Simulation summary

When ZnMgSSe in Pmm2 (-1% isotropic strain within the (001) plane) is calculated with PBEsol+D3(BJ), the computed direct band gap is 1.927 eV.
We ran DFT-LDA on RbCsSc2Se4 in P-6m2 and found that its electron effective mass is 1.66 m_0.
When Al₃In₂AuSc₃ in P6̄2m is calculated with PET-OMAD-S (machine-learned potential) (remark: without LO-TO splitting), the maximum zone-center phonon frequency (no LO-TO splitting) is 317 cm⁻¹.
When In2Si2O7 in C2/m is calculated with r2SCAN+D4, the mean atomic volume is 12.0 A^3/atom. In the lab, it shows a volume of 11.89 Å³/atom (300 K, diffraction).
When Zn₂Au₂YMg in P3̄m1 is calculated with mBEEF, the formation energy is -0.70 eV per atom.
When Zn4AsPN6 in Cm is calculated with r2SCAN+D4, the mean atomic volume is 10.8 A^3/atom.
We ran DFT-LDA on LuCaNaF₆ in P3 (remark: doubtful) and found that its harmonic average of the effective mass of holes over crystal directions is 9.156 m_0.
We ran MACE-MPA-0 (machine-learned potential) on Na2CrSnI6 in R3 and found that its c44 is 9.59 GPa, its Poisson's ratio (Hill) is 0.310, its vL (polycrystal) is 2.572 km s⁻¹, its shear sound speed (polycrystalline) is 1.349 km s⁻¹ and its elastic-constant Debye temperature TD is 133.9 K.
When Ga₄SrBa₃Si₄ in P6̄m2 is calculated with MS-PBEl, the mean atomic volume is 26.3 A^3/atom.
When Ga₄NP₂As in Pmm2 is calculated with DFT-LDA, the formation energy is -0.36 eV per atom.
We ran PBEsol+D3 on AlIn₃S₆ in R3 and found that its computed energy band gap is 1.08 eV.
We ran HSE06 hybrid DFT on AuRuHfMg in F4̄3m and found that its formation energy is -0.46 eV per atom.
When 2H-SiC (+4.5% shear, axes [112̄0] and [11̄00]) is calculated with r2SCAN meta-GGA, the strain energy is 13.94 meV atom⁻¹ and the shear stress is 9.591 GPa.
We ran DFT (PBEsol) on CdIn4P4Se in R3m and found that its lowest zone-centre optic mode frequency (negative when imaginary) is 31.57 cm⁻¹.
We ran DFT (PBEsol) on Hf2ScN in P63/mmc and found that its bulk modulus K is 126 GPa.
We ran HSE12s on CuLi₄NCl₂ in Immm and found that its mean atomic volume is 15.5 A^3/atom.